{"formula": "AgBiP2Se6", "case": "sheet", "xc": "DFT-PBE", "average electron effective mass [m_0]": 0.20}
{"formula": "Cl3Zr", "sg": "P63/mcm", "case": "+1% biaxial strain in the (11-20) plane", "xc": "PBE+D3(BJ)", "remark": "doubtful", "D(E) averaged from about 0.2 eV below to about 0.2 eV above E_F [states/eV per atom]": 0.395}
{"formula": "AgBiCl4", "case": "sheet", "xc": "DFT-PBEsol", "average nearest-neighbor distance [Å]": 2.689, "height difference Δz between the highest and lowest atoms [Å]": 3.220, "a [Å]": 3.970, "b-axis lattice constant [Å]": 7.035, "mean bond length between the Ag site and its 6 nearest neighbours [Å]": 2.768}
{"formula": "ZnGeO3", "sg": "C2/c", "xc": "DFT-PBE", "average electron effective mass [m_0]": 0.29}
{"formula": "C4Hf2SiW", "sg": "P3m1", "case": "at 2 GPa", "xc": "WC", "D(E) averaged from about 0.2 eV below to about 0.2 eV above E_F [states/eV per atom]": 0.409}
{"formula": "altaite (PbTe)", "xc": "DFT-r2SCAN", "cell volume per atom [Å3/atom]": 34.7, "expt.": "volume 33.61 Å³/atom (298 K, diffraction)"}
{"formula": "O6Sr2TiZr", "sg": "P4/mmm", "xc": "DFT-PBE", "crystallographic density D_x [g/cm3]": 5.073, "average nearest-neighbor distance [Å]": 2.155, "a [Å]": 4.076, "cell parameter along the c axis [Å]": 8.083, "mean bond length between the Sr site and its 12 nearest neighbours [Å]": 2.875}
{"formula": "H3MgSn", "sg": "Cmcm", "case": "at 8 GPa", "xc": "LAK", "D(E) averaged from about 0.2 eV below to about 0.2 eV above E_F [states/eV per atom]": 0.150}
{"formula": "InAlNSb", "sg": "P3m1", "case": "-2% uniaxial strain along [0001]", "xc": "DFT-PBE", "average lateral strain [%]": 0.588}
{"formula": "wurtzite CdS", "xc": "DFT-PBEsol", "crystallographic density D_x [g/cm3]": 4.855, "average nearest-neighbor distance [Å]": 2.521, "a [Å]": 4.124, "cell parameter along the c axis [Å]": 6.710, "shortest interatomic distance involving Cd [Å]": 2.521, "expt.": "density 4.82 g/cm³ (greenockite, hexagonal), a = 4.13, c = 6.69 Å (wurtzite)"}
{"formula": "NbO8Ta2Ti", "sg": "Immm", "case": "+1% uniaxial strain along [100]", "xc": "DFT-r2SCAN", "cell volume per atom [Å3/atom]": 11.5}
{"formula": "BNa3S3", "sg": "C2/c", "case": "+4.5% shear strain between [001] and [010]", "xc": "HSE06@PBE", "computed VBM–CBM gap [eV]": 3.67}